{"compound": "TiAl2", "space_group": "Cmmm", "system": "-2% biaxial strain in the (100) plane", "method": "r²SCAN", "volume [A^3/atom]": 15.3, "expt.": "unstrained TiAl2 (Cmmm): volume = 16.09 Å³/atom (diffraction)"}
{"compound": "CdMgS2", "space_group": "R3m", "method": "r2SCAN+SOC", "volume [A^3/atom]": 24.0}
{"compound": "TiSe3", "space_group": "Cmcm", "method": "GFN1-xTB (tight binding)", "volume [A^3/atom]": 18.6}
{"compound": "LaYMn2Fe2P4", "space_group": "C222, #21", "method": "MACE-MPA-0 (machine-learned potential)", "volume [A^3/atom]": 14.8}
{"compound": "K3Ta2BiO9", "space_group": "P-3m1, #164", "system": "+0.75% biaxial strain in the (0001) plane", "method": "HSE", "volume [A^3/atom]": 13.2}
{"compound": "gallium(III) oxide", "space_group": "Pnnm, #58", "method": "GGA-PBEsol", "volume [A^3/atom]": 14.6, "expt.": "Ga2O3 (C2/m): volume = 10.44 Å³/atom (273 K, diffraction)"}
{"compound": "Pb3CdSe4", "space_group": "C2/m, #12", "system": "-2.25% biaxial strain in the (010) plane", "method": "DFT-LDA", "volume [A^3/atom]": 25.7}
{"compound": "RbK4CuSb2", "space_group": "R-3m", "method": "vdW-DF3-opt1", "volume [A^3/atom]": 34.6}
{"compound": "Ba4Mg3ZnAl2", "space_group": "Cm", "method": "r²SCAN", "volume [A^3/atom]": 33.9}
{"compound": "TlAgSe", "space_group": "P4/nmm, #129", "method": "r2SCANh", "volume [A^3/atom]": 25.9, "expt.": "TlAgSe (Pnma): volume = 25.11 Å³/atom (diffraction)"}
{"compound": "Ag2Sc2S3Se", "space_group": "C2, #5", "system": "+1% biaxial strain in the (001) plane", "method": "r²SCAN", "volume [A^3/atom]": 25.1}
{"compound": "Li2MgGeSe3S", "space_group": "P1, #1", "method": "GGA-PBEsol", "volume [A^3/atom]": 23.1}